Simulation summary

Q: What does HSE06 give for Sn4PtS10 (P-3m1)?
A: The computed E<sub>g</sub> (direct) is 2.200 eV.

Q: What does PBEsol give for BaAgFeAs2 (F222) (remark: doubtful: it includes the strain energy of another functional's geometry)?
A: The E<sub>f</sub> is -0.43 eV per atom.

Q: What does LDA give for HfTe<sub>2</sub> (No. 164) (at 6 GPa)?
A: The V/N is 24.7 Å^3/atom.

Q: What does PBE give for L10 NiFe (No. 123) (+1.5% biaxial strain in the (001) plane)?
A: The net magnetization is 1.64 μB/atom.
In the lab, unstrained NiFe (alloy, Fm-3m) shows a saturation moment per atom of 1.64 μB (magnetic induction).

Task: estimate the LAK result for Hf2NbNiSi4 (Pm) (remark: doubtful: it includes the strain energy of another functional's geometry).
Answer: E<sub>f</sub> -0.44 eV per atom

Q: What does PBEsol give for MnFeGe (P63/mmc) (+1% biaxial strain in the (0001) plane)?
A: The computed VBM–CBM gap is 0.00 eV.

Q: What does GFN1-xTB (tight binding) give for rock-salt InN (+0.8% uniaxial strain along [001])?
A: The E<sub>strained</sub> − E<sub>unstrained</sub> is 0.904 meV/atom and the longitudinal stress in uniaxial tension (+) or compression (−) is 2.162 GPa.

Q: What does PBE0@PBE give for Na<sub>4</sub>SnO<sub>3</sub> (No. 9) (-0.8% biaxial strain in the (100) plane)?
A: The computed E<sub>g</sub> (direct) is 3.561 eV.

Q: What does r²SCAN give for TlCdVO<sub>4</sub> (No. 63)?
A: The highest spin moment of any atom is 0.000 μ_B.

Task: estimate the SevenNet-l3i5 (machine-learned potential) result for MnZnOS (P3m1) (-2.25% uniaxial strain along [0001], other dimensions held) (remark: without LO-TO splitting).
Answer: highest phonon wavenumber at q = 0 (without LO–TO splitting) 412 cm-1

Task: estimate the PBEsol result for Mo<sub>4</sub>Cr<sub>2</sub>CN<sub>5</sub> (No. 156) (-2.4% biaxial strain in the (0001) plane).
Answer: relative change in the (0001) interplanar spacing 1.483 %

Task: estimate the r2SCAN+D3(BJ) result for rock-salt SrTe.
Answer: Hill-averaged shear modulus G<sub>H</sub> 23.35 GPa, isotropic Young's modulus in the Voigt–Reuss–Hill (VRH) scheme 57.82 GPa, elastic stiffness c11 89.10 GPa, elastic stiffness c12 10.64 GPa and elastic stiffness c44 16.27 GPa

Q: What does r2SCAN+D3(BJ) give for Pt<sub>2</sub>SnTe<sub>6</sub> (No. 164) (-3% uniaxial strain along [1-100])?
A: The density of states within about 0.2 eV of the Fermi energy is 0.417 states/eV per atom.

Task: estimate the PBE result for Rh3Cu3Al2 (R-3m) (at 2 GPa).
Answer: density of states within about 0.2 eV of the Fermi energy 0.737 states/eV per atom

Task: estimate the revPBE result for GaAlO<sub>3</sub> (No. 155) (remark: doubtful).
Answer: hole conductivity effective mass (directional harmonic mean) 1.527 m_0

Q: What does PET-MAD-S 1.6+D3(BJ) (machine-learned potential) give for GaAl<sub>4</sub>As<sub>5</sub> (No. 8) (-1% uniaxial strain along [001])?
A: The V/N is 22.4 Å^3/atom.

Q: What does PBE give for KAlSTe (Pmm2) (at 1.5 GPa)?
A: The density of states within about 0.2 eV of the Fermi energy is 0.034 states/eV per atom.

Task: estimate the PBE result for MgZn<sub>2</sub>O<sub>3</sub> (No. 156) (on the lattice of CdZn2O3).
Answer: electron effective mass m* 0.20 m_0

Q: What does GFN1-xTB (tight binding) give for Ti<sub>2</sub>SnMoS<sub>8</sub> (No. 12) (+1.8% shear strain between [010] and [100])?
A: The density of states within about 0.4 eV of the Fermi energy is 0.604 states/eV per atom, the E<sub>strained</sub> − E<sub>unstrained</sub> is 0.527 meV/atom and the shearing stress is 0.495 GPa.

Q: What does PBEsol give for Ag3Li3Ga2 (P-6m2) (on the lattice of Ag3Cu3Ga2)?
A: The average distance from each atom to its closest neighbor is 2.699 Å and the ⟨d⟩ from the Li site to its 12 NNs is 2.730 Å.

Task: estimate the PBE result for SrCaMn<sub>2</sub>Bi<sub>4</sub> (No. 99) (remark: not the ground state).
Answer: V/N 28.8 Å^3/atom

Q: What does rSCAN give for PtAg<sub>3</sub> (No. 10)?
A: The density of states within about 0.2 eV of the Fermi energy is 0.310 states/eV per atom and the Fermi-surface average of v<sub>F</sub> is 8.838 10⁵ m/s.

Task: estimate the PBEsol result for ZrWC2 (P-6m2).
Answer: minimum optical phonon frequency ω<sub>min</sub> at the Γ point (imaginary modes negative) 140.0 cm-1

Task: estimate the PBE result for HfZrO4 (P-4m2) (+3.6% biaxial strain in the (001) plane).
Answer: E<sub>strained</sub> − E<sub>unstrained</sub> 46.56 meV/atom and average in-plane stress (tensile positive) 17.37 GPa